{"formula": "Ge1 Sn3 Te4", "sg": "I4/mmm", "xc": "r²SCAN+rVV10", "cell volume per atom [Å³ per atom]": 29.5}
{"formula": "Au1 Hf1 Na1 O3", "sg": "C2/m", "case": "without spin polarization", "xc": "DFT-r2SCAN", "cell volume per atom [Å³ per atom]": 14.3}
{"formula": "karrooite (magnesium dititanate)", "sg": "Cmcm", "case": "without spin polarization", "observed": "MgTi2O5 (Cmcm): volume = 11.37 Å³/atom (diffraction)", "xc": "r²SCAN+U", "cell volume per atom [Å³ per atom]": 11.4}
{"formula": "Ge1 Se6 Y2 Zr1", "sg": "P2₁/m", "case": "without spin polarization", "xc": "r²SCAN+rVV10", "cell volume per atom [Å³ per atom]": 24.8}
{"formula": "Fe7 O18 Ti4", "sg": "P3", "xc": "r²SCAN+U", "cell volume per atom [Å³ per atom]": 11.2}
{"formula": "S5 Te2", "sg": "P-1", "xc": "r²SCAN+rVV10", "cell volume per atom [Å³ per atom]": 28.6}
{"formula": "Al6 As4 Mg1 Te4", "sg": "F-43m", "xc": "DFT-HSE06", "cell volume per atom [Å³ per atom]": 26.9}
{"formula": "O4 Ti1 V2", "sg": "P6₃mc", "xc": "r²SCAN+U", "cell volume per atom [Å³ per atom]": 11.2}
{"formula": "ZnIn2SiN4", "sg": "Pmn21", "xc": "DFT-r2SCAN", "cell volume per atom [Å³ per atom]": 12.7}
{"formula": "Nb3Ge5", "sg": "C2/c", "xc": "DFT-r2SCAN", "cell volume per atom [Å³ per atom]": 16.8}
{"formula": "Mg1 Sb4 Te4", "sg": "P-3m1", "xc": "r²SCAN+rVV10", "cell volume per atom [Å³ per atom]": 31.1}
{"formula": "cubic yttrium oxide", "sg": "Ia-3", "observed": "volume = 15.07 Å³/atom (298 K, diffraction)", "xc": "DFT-r2SCAN", "cell volume per atom [Å³ per atom]": 14.9}
{"formula": "Ca1 Fe1 O4 Ru1", "sg": "Pnma", "xc": "r²SCAN+U", "cell volume per atom [Å³ per atom]": 10.8}
{"formula": "Cr3 Ni1 O6", "sg": "R-3", "xc": "r²SCAN+U", "cell volume per atom [Å³ per atom]": 9.7}
{"formula": "Cr2 F15 Li1 Re2", "sg": "C2/c", "xc": "r²SCAN+U", "cell volume per atom [Å³ per atom]": 12.4}
{"formula": "BaB3C2N", "sg": "C2", "xc": "DFT-r2SCAN", "cell volume per atom [Å³ per atom]": 13.5}
{"formula": "Al2 B2 Mn4 Mo2 Zn5", "sg": "Cmmm", "xc": "DFT-r2SCAN", "cell volume per atom [Å³ per atom]": 13.1}
{"formula": "bismuth oxide", "sg": "P2₁/c", "observed": "volume = 16.51 Å³/atom (diffraction)", "xc": "DFT-r2SCAN", "cell volume per atom [Å³ per atom]": 18.6}
{"formula": "Lu2 Ni1 O4", "sg": "P-1", "xc": "r²SCAN+U", "cell volume per atom [Å³ per atom]": 12.6}
{"formula": "Ca1 O5 Ru2", "sg": "C2/c", "xc": "DFT-r2SCAN", "cell volume per atom [Å³ per atom]": 10.8}
{"formula": "TiW4Si3", "sg": "I4/mcm", "xc": "DFT-r2SCAN", "cell volume per atom [Å³ per atom]": 14.2}
{"formula": "Co1 Mg1 Te3", "sg": "R-3", "xc": "r²SCAN+rVV10", "cell volume per atom [Å³ per atom]": 24.3}
{"formula": "Ag1 Ge1 Si1 Te4", "sg": "P2₁/c", "xc": "r²SCAN+rVV10", "cell volume per atom [Å³ per atom]": 30.5}
{"formula": "Al1 B3 Ga2", "sg": "P-3", "xc": "DFT-r2SCAN", "cell volume per atom [Å³ per atom]": 12.2}